First-principles data

| compound | space group | system | lab value | method | remark | magnetic moment per atom [μ_B/atom] |
|---|---|---|---|---|---|---|
| TaCo₅ | Cmmm | on the lattice of TaRh5 | - | WC | - | 1.03 |
| MnPt2Ni2 | C2/m | - | - | r2SCAN | not the ground state | 1.24 |
| PtNi₂Zn | I4̄m2 | - | - | HSE06 | - | 0.43 |
| TiCu₂Pd | P4/mmm | - | - | HSE06 | - | 0.47 |
| KSmSe₂ | R3̄m | at 1 GPa | - | PBEsol+U | - | 1.27 |
| EuIrCuZn | R3m | - | - | r2SCAN | - | 1.75 |
| Eu4SSe2Te | Cmmm | - | - | HISS | - | 3.50 |
| Mn₃HgTe₄ | P1 | +3% uniaxial strain along [010], other dimensions held | - | HSE06 | - | 0.00 |
| WRuCoNi | Pmmm | +3% biaxial strain in the (001) plane, other dimensions held | - | PBEsol | - | 0.17 |
| VZrS₃Te | P3m1 | - | - | HSE06+D3(BJ) | - | 0.27 |
| IrCo₇ | Fm3̄m | - | - | r2SCAN+rVV10 | - | 1.77 |
| CrFe2GaC | P4/mmm | - | - | PBEsol | - | 0.55 |
| Co4Ti3Mn | Im-3m | - | - | vdW-DF-cx | - | 0.75 |
| CoNi₃Pd₂ | P2/m | - | - | vdW-DF | - | 0.72 |
| LiFePb2O6 | R3 | - | - | optPBE-vdW | - | 0.13 |
| Ni3In | P63/mmc | -2.4% uniaxial strain along [1-100] | - | r2SCAN+rVV10 | - | 0.21 |
| MgV₂Rh₃ | P4/mmm | on the lattice of MgTi2Rh3 | - | BLYP+SOC | - | 0.44 |
| hexagonal close-packed Ni | - | +3% shear strain between [1-100] and [11-20] | unstrained Ni (fcc, Fm-3m): saturation moment per atom = 0.604 μB | HSE06 | doubtful: the cell isn't fully relaxed | 0.91 |
| FeTaO4 | F222 | - | - | AM05 | - | 0.00 |
| Fe₂NiSi | Imm2 | - | Fe2NiSi (inverse Heusler, Hg2CuTi type, F-43m): saturation moment per atom = 1.025 μB (SQUID magnetometry) | r2SCAN | - | 1.35 |
| Hf₂V₂CN₃ | Pmm2 | - | - | LAK | - | 0.46 |
| Fe₃CoSn₈ | P422 | - | - | HSEsol | doubtful: the cell isn't fully relaxed | 0.07 |
| WHfVO6 | P312 | - | - | r2SCAN | not the ground state | 0.33 |
| Fe₆InPb₅ | Imm2 | - | - | r2SCAN | - | 1.32 |